Simulation summary

Formula & Space group & System & expt. & Method & Remark & Result \\
\hline
Ca$_{3}$BaSe$_{4}$ & No. 123 & at 8 GPa & - & r2SCAN meta-GGA & - & min. optical phonon freq. at Γ (imag. as negative) 44.51 1/cm; average ε$_{∞}$ 5.367; mean long-wavelength refractive index 2.317; birefringence (n$_{e}$ − n$_{o}$) 0.002 \\
CoFe$_{2}$ & No. 139 & at 8 GPa & - & r2SCAN+rVV10 & - & volume per atom 11 Å^3/atom \\
CoTa$_{4}$Si & No. 97 & +1.6% uniaxial strain along [110] & - & DFT-LDA & - & theoretical bandgap 0.0 eV \\
Sn$_{2}$ZnCdAs$_{4}$ & No. 82 & at 1.5 GPa & - & MACE-MPA-0 (machine-learned potential) & without LO-TO splitting & ω$_{max}$(Γ) 228 1/cm \\
cubic ZnTe & - & +2.25% shear strain between [001] and [110] & unstrained ZnTe (zinc blende, F-43m): highest zone-centre phonon = 177 cm⁻¹ (single crystal, 300 K, off-resonance Raman) & DFT-LDA & without LO-TO splitting & ω$_{max}$(Γ) 192 1/cm \\
Ga$_{3}$CuP$_{2}$Se$_{2}$ & No. 115 & - & - & r2SCAN meta-GGA & - & elastic modulus C$_{13}$ 58.47 GPa; elastic modulus C$_{33}$ 115.0 GPa; elastic modulus C$_{44}$ 51.31 GPa; ν$_{VRH}$ 0.274; longitudinal acoustic velocity (polycrystalline average) 5.269 km/s; polycrystalline shear wave velocity 2.942 km/s \\
Hg$_{2}$Cd$_{2}$MgTe$_{5}$ & No. 160 & +1% biaxial strain in the (0001) plane & - & DFT (PBEsol) & - & min. optical phonon freq. at Γ (imag. as negative) 16.81 1/cm \\
Al$_{2}$MnCr$_{3}$ & No. 99 & on the lattice of Cr3MnGa2 & - & r2SCAN meta-GGA & - & mean nearest-neighbour distance 2.427 Å; mean distance d$_{avg}$ of the 14 nearest atoms from the Al site 2.692 Å \\
ZrGeO$_{4}$ & No. 65 & - & - & DFT-LDA & doubtful: it includes the strain energy of another functional's geometry & E$_{f}$ -2.8 eV atom⁻¹ \\
PbMg$_{2}$SiSb$_{4}$ & No. 82 & -1.6% biaxial strain in the (001) plane & - & optB88-vdW & doubtful: the gap is so narrow that the bands may be crossed or inverted & theoretical bandgap 0.1 eV \\
RuWHfC & No. 187 & - & - & r2SCAN meta-GGA & - & 300 K lattice-scattering resistivity in the basal plane 26.00 μΩ-cm; e-ph resistivity at 300 K (I ∥ c) 104.3 μΩ-cm; e-ph coupling constant 0.522; conduction-electron mean free path at 300 K 4.260 nm \\
PbAg$_{2}$Br$_{4}$ & No. 12 & +0.75% biaxial strain in the (010) plane & - & HSE06 hybrid DFT & - & volume per atom 34 Å^3/atom \\
Ti$_{3}$Ge$_{2}$Si$_{4}$ & No. 21 & - & - & HSE06 hybrid DFT & - & volume per atom 14 Å^3/atom \\
Hf$_{2}$TeSe$_{4}$S$_{2}$ & No. 5 & - & - & rVV10 & - & min. optical phonon freq. at Γ (imag. as negative) 38.76 1/cm \\
Cu3Au-type Pt$_{3}$Mn & - & +2% biaxial strain in the (111) plane & unstrained Pt3Mn (Cu3Au type, Pm-3m): ordered moment = 3.6 μB (for Mn, 77 K, atomically ordered) & HSE12s & - & DOS within ~0.2 eV of E$_{F}$ 0.449 states/eV per atom; degree of spin polarisation around E$_{F}$ -1.42 %; largest local spin magnetic moment μ$_{spin}$ 4.494 μB; elastic strain energy 14.18 meV atom⁻¹; avg. in-plane stress (+ = tension) 7.129 GPa \\
AlBP$_{2}$ & No. 160 & - & - & N12-SX & - & theoretical bandgap 1.4 eV \\
NiTi & No. 62 & - & NiTi (phase not stated): resistivity = 100 μΩ cm & DFT (PBEsol) & doubtful & bulk resistivity at room temperature 78 μΩ-cm \\
Sn$_{2}$Mg & No. 166 & - & - & DFT-LDA & - & E$_{f}$ -0.1 eV atom⁻¹ \\
Rh$_{7}$Ti & No. 225 & - & - & r2SCAN meta-GGA & - & min. optical phonon freq. at Γ (imag. as negative) 117.9 1/cm \\
TlLi$_{2}$AsO$_{4}$ & No. 121 & - & - & RPA@r2SCAN & - & E$_{f}$ -1.8 eV atom⁻¹ \\
VTaSe$_{5}$ & No. 2 & - & - & DFT (PBEsol) & - & E$_{f}$ -0.5 eV atom⁻¹ \\
KInO2 & P-3m1 & - & - & PET-MAD-S 1.6 (machine-learned potential) & - & bulk elastic modulus 95 GPa \\
Al$_{3}$Ga$_{2}$P$_{3}$N$_{2}$ & No. 160 & - & - & HSE03+SOC & doubtful: the gap is so narrow that the bands may be crossed or inverted & theoretical bandgap 0.1 eV \\
B5N4As & I-4 & - & - & PET-MAD-S 1.6+D3(BJ) (machine-learned potential) & - & E$_{f}$ -0.6 eV atom⁻¹ \\